crystal & space group & case & experiment & method & remark & bulk modulus B [GPa] \\
\hline
B2 AlRu & Pm-3m & on the lattice of TiRu & unstrained AlRu (Pm-3m): bulk modulus 208 GPa (polycrystal, experimental column of Table 8) & PET-OMat-S (machine-learned potential) & - & 143 \\
cubic ZrSiO$_4$ & F$\bar{4}$3m & - & ZrSiO4 (I41/amd): bulk modulus 224.5 GPa (single crystal, isothermal) & PBE & - & 103 \\
rhombohedral Pb$_3$Sn$_2$S$_2$Se$_3$ & R3m & - & - & PBE & - & 36 \\
Hf2NiCu & Amm2 & - & - & PET-OMat-S (machine-learned potential) & - & 136 \\
rock-salt KCl & Fm$\bar{3}$m & - & bulk modulus 18 GPa (NaCl type) & PET-OMat-S (machine-learned potential) & - & 18 \\
ZrVSi2 & Pmc21 & - & - & PET-MAD-S 1.6 (machine-learned potential) & - & 151 \\
rhombohedral AlGaS$_3$ & R3c & - & - & PET-OMat-S (machine-learned potential) & - & 89 \\
tetragonal ordered Na$_{0.5}$Li$_{0.5}$AlSe$_2$ & P4/mmm & - & - & PBE & - & 56 \\
tetragonal Hf$_2$AuCuSi$_4$ & P$\bar{4}$m2 & - & - & PET-MAD-S 1.6 (machine-learned potential) & - & 129 \\
cubic Cs$_2$WI$_6$ & Fm$\bar{3}$m & - & - & r²SCAN & - & 11 \\
Hg6S5Se & P3m1 & - & - & Stillinger-Weber (force field) & - & 65 \\
cubic Zn$_4$SO$_7$ & F$\bar{4}$3m & - & - & PET-MAD-S 1.6 (machine-learned potential) & - & 142 \\
lonsdaleite Si & - & - & Si (Fd-3m): bulk modulus 97.9 GPa (diamond anvil XRD) & PBE & - & 89 \\
tetragonal AgLiO & P4/mmm & - & - & PBEsol & - & 86 \\
monoclinic CoPt$_2$NiGe$_4$ & Pm & - & - & SevenNet-l3i5 (machine-learned potential) & - & 145 \\
orthorhombic PbSi$_3$C$_2$Ge$_2$ & Cmm2 & - & - & PET-OMAD-S (machine-learned potential) & - & 90 \\
tetragonal Ru$_2$PtCuAl$_2$ & P4/mmm & - & - & SevenNet-0 (machine-learned potential) & - & 172 \\
trigonal VSe$_2$ & P$\bar{3}$m1 & - & bulk modulus 46.5 GPa (1T trigonal, 300 K, high-pressure powder x-ray diffraction) & PBE+D3(BJ) & not the ground state & 41 \\
tetragonal Pb$_2$TiSnO$_6$ & P4/mmm & - & - & PBE & - & 150 \\
trigonal MgSnN$_2$ & P3m1 & - & - & PBE & - & 114 \\
trigonal ordered GeS$_{1.5}$Se$_{0.5}$ & P3m1 & - & - & PBE+D3(BJ) & - & 40 \\
tetragonal TiCo$_2$Al & P4/mmm & - & - & MACE-MPA-0 (machine-learned potential) & - & 180 \\
orthorhombic TiSnSi$_2$O$_8$ & Immm & - & - & MACE-MPA-0 (machine-learned potential) & - & 226 \\
CoRhPt2Cu2 & Pmm2 & - & - & PET-OMat-S (machine-learned potential) & - & 191 \\
trigonal HfSeTe & P3m1 & - & - & PBE+D3(BJ) & - & 32 \\
Mn2OSe & R-3m & - & - & PET-OMat-S (machine-learned potential) & - & 91 \\
orthorhombic Ag$_5$CdPb$_2$ & Pmm2 & - & - & PET-OMAD-S (machine-learned potential) & - & 66 \\
Ge4SSeTe2 & Pm & - & - & PET-MAD-S 1.6 (machine-learned potential) & - & 27 \\
fcc Rh & - & - & bulk modulus 251 GPa (powder, 295 K, X-ray diffraction in a diamond anvil cell) & LDA & - & 319 \\
cubic SrTiO$_3$ & Pm$\bar{3}$m & in the unit cell of SrNbO$_3$ & unstrained SrTiO3 (tausonite, Pm-3m): bulk modulus 176 GPa (powder, isothermal, static compression) & PBE & - & 111 \\
rhombohedral Pt$_2$Cd$_3$Sn & R3m & - & - & PET-MAD-S 1.6 (machine-learned potential) & - & 94 \\
tetragonal ordered Si$_{0.5}$Sn$_{0.25}$Ge$_{0.25}$ & P$\bar{4}$m2 & - & - & r²SCAN & - & 72 \\